Calculated properties

When Pb₃Ge₂SeTe₄ (space group R3m, #160) is calculated with PBEsol, the E_form is -0.28 eV per atom.
When InGa₄P₅ (space group I4̄m2, #119) is calculated with r2SCAN+D4, the E_form is -0.47 eV per atom.
When CuAg₂O (space group C2/m, #12) is calculated with HSE06, the average volume per atom is 14.0 Å³/atom.
We ran r2SCAN on LiCdSBr (space group P3m1, #156) and found that its unit-cell parameter a is 4.184 Å, its unit-cell parameter c is 6.731 Å, its density is 3.764 g/cm3 and its mean distance to the closest neighbouring atom is 2.468 Å.
When Ti₂NbC₂Si (space group P6̄m2, #187) is calculated with r2SCAN, the density is 5.415 g/cm3, the mean distance to the closest neighbouring atom is 2.235 Å, the unit-cell parameter a is 3.104 Å, the unit-cell parameter c is 17.69 Å and the ⟨d⟩ from the Nb site to its 3 NNs is 2.174 Å.
We ran PBEsol on Zr₄Ta₄ZnAu₃ (space group I4mm, #107) and found that its minimum optical phonon frequency ω_min at the Γ point (imaginary modes negative) is 55.98 cm-1.
When Mg2Zn2S3Te (space group Cmmm) is calculated with HSE06, the compression modulus is 76 GPa.
When InCuSn (space group F4̄3m, #216) is calculated with r2SCAN, the average volume per atom is 21.3 Å³/atom.
We ran PET-OMAD-S+D3(BJ) (machine-learned potential) on Ga₂TeSe (space group P6̄m2, #187) (-1.2% uniaxial strain along [11-20]) (remark: without LO-TO splitting) and found that its highest-frequency Γ mode without LO–TO splitting is 298 cm-1.
When MgHgTe2 (space group Pmn21) (at 1 GPa) is calculated with PET-MAD-S 1.6 (machine-learned potential), the average volume per atom is 33.7 Å³/atom.
When PtPd₂ (space group P3̄m1, #164) is calculated with HSE12, the D(E) averaged from about 0.4 eV below to about 0.4 eV above E_F is 1.084 states/eV per atom.
We ran BEEF-vdW on Ga₅N₂As₂Sb (space group R3m, #160) and found that its average volume per atom is 20.2 Å³/atom.
In the lab, ZrTi2O (Cmmm) shows a volume of 15.04 Å³/atom (diffraction). When ZrTi₂O (space group Imma, #74) is calculated with LDA (remark: doubtful: the cells may differ in a second way, such as a distortion that only some of them made, so their differences needn't come from the stated change), the average volume per atom is 14.1 Å³/atom.
When NiAu (space group P4/nmm, #129) is calculated with r2SCAN, the calculated band gap is 0.00 eV.
We ran PBEsol on W₂Mo₄Co₃Ru (space group Amm2, #38) (remark: doubtful: two programs disagree under PBEsol) and found that its D(E) averaged from about 0.4 eV below to about 0.4 eV above E_F is 1.025 states/eV per atom and its maximum spin magnetic moment on a single atom is 0.798 μ_B.
We ran HSE06+BSE on Ba2SCl2 (space group P-3m1) and found that its E_B of the lowest-lying direct exciton is 0.853 eV, its energy of the lowest optically active exciton is 3.855 eV and its refractive index at λ = 589 nm from the Bethe–Salpeter equation is 2.047.